* Rb2SrCaAsP (Pm, No. 6), uniaxially strained by +3% along [100]: r2SCAN+D3(BJ) effective mass of electrons 0.26 m0
* Ti6C5S (C2/m), at 9 GPa: GGA-PBEsol V/N 10 Å^3/atom
* Pd3Te8 (R-3, No. 148): WC calculated VBM–CBM gap 0.0 eV
* Co4ZnAl3 (P4/mmm, No. 123): PET-OMat-S (machine-learned potential) V/N 12 Å^3/atom
* MnPt2Al (Cmmm, No. 65): WC (remark: not the ground state) calculated VBM–CBM gap 0.0 eV
* Pb2Cd6S7Se (P3m1, No. 156): GGA-PBEsol mh* (harmonic average over directions) 0.401 m0, optical transition energy (median) 4.690 eV
* CrHgTe4 (P2/m, No. 10): HSE density of states N(E) averaged over approximately EF ± 0.4 eV 0.321 states/eV per atom, largest local magnetic moment (spin contribution) 3.187 μB
* CdTe (R-3m): r2SCAN+D3(BJ) V/N 33 Å^3/atom; vs experiment: CdTe (F-43m): volume 34.01 Å³/atom (diffraction)
* MgCdZn4S6 (P3m1, No. 156): WC effective mass of electrons 0.18 m0
* PtAuSn6 (R-3, No. 148): r²SCAN V/N 25 Å^3/atom
* Hg2Cd3S3Te2 (R3m, No. 160): GGA-PBEsol (remark: without LO-TO splitting) highest phonon wavenumber at q = 0 (without LO–TO splitting) 281 cm-1
* KFeSe2 (C2/c, No. 15): SCAN magnetic moment 0.0 μB/atom
* Bi4S3Te3 (Cm, No. 8), (0001) plane strained biaxially by +3%: r2SCAN+D3(BJ) length of lattice vector a 7.484 Å, lattice constant b 4.320 Å, unit-cell parameter c 19.32 Å, crystallographic density Dx 7.050 g/cm³, mean distance to the closest neighbouring atom 2.982 Å, shortest center-to-vertex distance in the Te coordination polyhedron 3.037 Å
* PdNi2AgIn6 (Pm, No. 6): SevenNet-0 (machine-learned potential) V/N 20 Å^3/atom
* Au2Ag2SnBi (Cmcm, No. 63): r²SCAN formation energy from the elements 0.0 eV per atom
* Pd5NiGe4 (Pm, No. 6), uniaxially strained by -1.5% along [100]: MACE-MPA-0 (machine-learned potential) strain energy per atom 0.262 meV/atom, uniaxial stress σ (positive in tension) -0.328 GPa